Computed values

r²SCAN, from the optical spectrum predicts that cubic SnIrTi (F-43m) has a plasma frequency of the conduction electrons of 3.06 eV.
r²SCAN predicts that tetragonal Tc2YSi2 (I4/mmm) has a density of 6.63 g cm⁻³, a cohesive energy of 5.85 eV atom⁻¹ and a density of states at the Fermi energy of 0.879 per eV per atom.
r²SCAN+rVV10 gives orthorhombic Sn3OS2 (Cmcm) an E_f of -0.76 eV atom⁻¹.
HSE06, on the structure from r²SCAN gives triclinic GaBr2O6Cl (P1) an optical dielectric constant ε∞ calculated with HSE06 of 2.75.
r²SCAN gives tetragonal PbSbTe2 (P4/mmm) an E_f of -0.19 eV atom⁻¹.
vdW-DF3-opt2 gives orthorhombic PbGe4S5 (Amm2) a density of 4.94 g cm⁻³.
a Pourbaix diagram (r²SCAN, with tabulated energies of ions and oxides) gives cubic SnPdMg (F-43m) (pH: 7) a Pourbaix decomposition energy at pH 7 and 1.23 V of 3.77 eV atom⁻¹, a mole fraction of constituent elements other than O and H leached or evolved as gas at 1.23 V, pH 7 of 33 % and a V(O-containing solid products)/V(parent) at pH 7, E = 1.23 V of 1.0.
rev-vdW-DF2 gives tetragonal PtThSi (I4_1md) an average volume per atom of 21.2 Å³/atom.
r²SCAN predicts that orthorhombic CaRbI3 (Pnma) has a lowest hole effective mass in any crystal direction of 4.07 mₑ, a mh* along the heaviest direction of 5.68 mₑ, a DOS effective mass md* for holes of 6.39 mₑ, a separation ΔE between the top valence band and the next lower band at the hole band edge of 0.01 eV, a minimum VB1–VB2 splitting over states near the VBM of 0.00 eV and an energy separation between the VBM and the opposite-spin valence band edge of 0.00 eV.
r²SCAN predicts that BaHf2S4 (P2/m) has a ⟨ε2^inter⟩ (λ = 800–2500 nm) of 3.9, an average C_abs/V of a small sphere in water (λ = 700–1350 nm) of 23.8 μm² per μm³ and an average C_abs/V of a small sphere in water (λ = 400–700 nm) of 11.5 μm² per μm³.
r²SCAN gives tetragonal PtLaSi (I4_1md) a density of 9.02 g cm⁻³, an E_hull (compound itself excluded from the hull) of -79 meV/atom, a cohesive energy of 6.01 eV atom⁻¹ and a density of states at the Fermi energy of 0.63 per eV per atom.
HSE06 gives rhombohedral PbBa2TeO6 (R-3) a calculated minimum direct band gap of 4.02 eV.
r²SCAN gives trigonal LiRbCl2 (P3_121) a piezoelectric d coefficient for hydrostatic loading of 0.0 pC/N, a highest piezoelectric charge constant in shear of 48.8 pC/N and a max. thickness-shear k² of 21.1 %.
Boltzmann equation in r²SCAN predicts that double perovskite Ca2NaIO6 has a fractional contribution of intermode tunnelling to κph at room temperature from the phonon Boltzmann equation in r2SCAN of 16 %, an average lattice thermal conductivity at room temperature (r2SCAN) of 2.62 W/mK, a r2SCAN Boltzmann-transport lattice thermal conductivity anisotropy (highest/lowest direction) at room temperature of 1.18, a lattice thermal conductivity along the least conductive direction at room temperature (BTE, r2SCAN) of 2.36 W/mK and a mean relative spectral width of the phonon modes at room temperature from Boltzmann transport theory at the r²SCAN level of 3.1 %.
HSE06 predicts that trigonal HfS2 (P-3m1) has a calculated minimum direct band gap of 2.87 eV.
r²SCAN gives Sr3GaN3 (P63/m) a calculated electronic band gap of 0.89 eV.
PBEsol predicts that Y6Cu5Si7 (P-62m) has an average volume per atom of 18.2 Å³/atom.
r²SCAN predicts that tetragonal Sr3Ba2Ge3 (I4cm) has a net spin moment of 0.00 μB per atom.
r²SCAN+rVV10 predicts that tetragonal AuMn2KAs2 (I4mm) has an average volume per atom of 23.9 Å³/atom.
r²SCAN gives DyReB2 (Pnma) an elastic shear modulus of 144.1 GPa and a Young modulus of 354 GPa.
r²SCAN+rVV10 gives monoclinic Rb3GeS3 (C2/m) an ε(0) of 7.2.
r²SCAN gives trigonal CdZr5P4 (P-3m1) a width of the hyperbolic energy window of 0.00 eV, a chroma C* of 9, a lightness L* of 79, a redness (a*) of 0.00, a b* component in CIE L*a*b* color space of 9 and a lowest plasma energy ħω_p over all polarisations of 1.67 eV.
r²SCAN gives tetragonal AgTh2 (I4/mmm) an E_f of 0.00 eV atom⁻¹.
PBEsol predicts that monoclinic CuBiO2 (P2_1/m) has a calculated electronic band gap of 0.75 eV.